compound & space group & case & theory & result & experiment \\
\hline
C4H2N10O7 & Pc & at 1.5 GPa & rVV10 & lattice constant a 7.702 Å; lattice constant b 7.985 Å; lattice constant c 8.555 Å; density 2.171 g/cm³; mean distance to the nearest neighbour 1.247 Å; shortest distance from C to its first shell of neighbours 1.307 Å & C4H2N10O7 (Pc): a = 7.8 Å (single crystal, 173 K, single-crystal XRD, on the paper's own axes) \\
ordered W$_{0.75}$Mo$_{0.25}$O$_{3}$ & I4mm, no. 107 & at p = 9 GPa & HSE06 & calculated smallest direct gap 1.527 eV & - \\